Calculated properties

monoclinic Mg2Cd3HgS6 [Cm, #8], bismuth substitutional on sulfur (Bi_S) (next to 3 Cd and 1 Mg), sublattice concentration 1/18 / HSE (remark: doubtful) / calculated widest band gap in the vicinity of the Fermi level: 0.438 eV / calculated ε(lowest unoccupied) − ε(highest occupied): 0.438 eV
orthorhombic Mg4SSe3 [Pmn21, #31], chlorine substitutional on sulfur (Cl_S), sublattice concentration 1/4 / HSE / calculated widest band gap in the vicinity of the Fermi level: 3.556 eV / calculated ε(lowest unoccupied) − ε(highest occupied): 0.000 eV
scheelite LaNbO4, germanium substitutional on niobium (Ge_Nb), sublattice concentration 1/8 / GGA-PBEsol / calculated widest band gap in the vicinity of the Fermi level: 4.025 eV / calculated ε(lowest unoccupied) − ε(highest occupied): 0.000 eV [lab value: undoped LaNbO4 (monoclinic fergusonite, C2/c): band gap = 4.35 eV (powder, UV-vis diffuse reflectance)]
tetragonal SiGe [P-4m2, #115] / HISS / calculated widest band gap in the vicinity of the Fermi level: 1.194 eV / calculated ε(lowest unoccupied) − ε(highest occupied): 1.194 eV [lab value: Si0.5Ge0.5 (alloy, amorphous): optical gap = 1.45 eV (film, hydrogenated a-Si,Ge:H, about 50 at.% Ge, glow discharge, Tauc plot)]
trigonal CsTiO6I [P312, #149], neutral cesium interstitial (Cs_i), supercell size: 27 atoms / GGA-PBEsol / calculated widest band gap in the vicinity of the Fermi level: 1.639 eV / calculated ε(lowest unoccupied) − ε(highest occupied): 0.000 eV
rhombohedral MgSnC2O6 [R-3, #148], neutral tin vacancy (V_Sn), supercell size: 40 atoms / TM / calculated widest band gap in the vicinity of the Fermi level: 2.397 eV / calculated ε(lowest unoccupied) − ε(highest occupied): 2.397 eV
orthorhombic Ga7AlSb8 [Amm2, #38], zinc substitutional on gallium (Zn_Ga) (site 3 of 4), sublattice concentration 1/14 / r²SCAN / calculated widest band gap in the vicinity of the Fermi level: 0.427 eV / calculated ε(lowest unoccupied) − ε(highest occupied): 0.000 eV
CsKZnSn [P21/m] / HISS (remark: doubtful) / calculated widest band gap in the vicinity of the Fermi level: 0.496 eV / calculated ε(lowest unoccupied) − ε(highest occupied): 0.496 eV